DFT results

| compound | space group | case | functional | result | experimental value |
|---|---|---|---|---|---|
| triclinic BaAl2SiSe6 | P1 | (010) in-plane biaxial strain of +2.4%, no out-of-plane cell relaxation | GW (G0W0 from HSE06) | computed smallest direct gap 4.318 eV | - |
| HfThCl8 | I-4m2 | +1.5% biaxial strain in the (110) plane, other dimensions held | DD-RSH-CAM | computed smallest direct gap 5.908 eV | - |
| rhombohedral CsBaN3O6 | R3 | - | HSE06 hybrid DFT | computed smallest direct gap 4.502 eV; shear modulus (Hill average) 4.41 GPa; Young's modulus (Hill average) 11.99 GPa; elastic constant C11 19.11 GPa; elastic constant C12 11.54 GPa; elastic constant C13 11.97 GPa | - |
| MgCd3S4 | P3m1 | - | evGW0@r2SCAN | computed smallest direct gap 2.774 eV | - |
| tetragonal Tl2HgSiSe4 | I-42m | under an applied pressure of 2 GPa | HLE16 | computed smallest direct gap 1.715 eV | - |
| orthorhombic Sr2PtO4 | Cmmm | at the lattice parameters of Ca2PtO4 | DFT-LDA | computed smallest direct gap 0.970 eV | - |
| cubic AlN (aluminum nitride) | Fm-3m | (001) in-plane biaxial strain of +1%, no out-of-plane cell relaxation | HSE06 hybrid DFT | computed smallest direct gap 6.989 eV | AlN (F-43m): smallest direct gap = 5.93 eV (film, spectroscopic ellipsometry) |
| chalcopyrite silver aluminum sulfide | - | - | AM05 | computed smallest direct gap 1.894 eV | band gap = 3.13 eV (chalcopyrite) |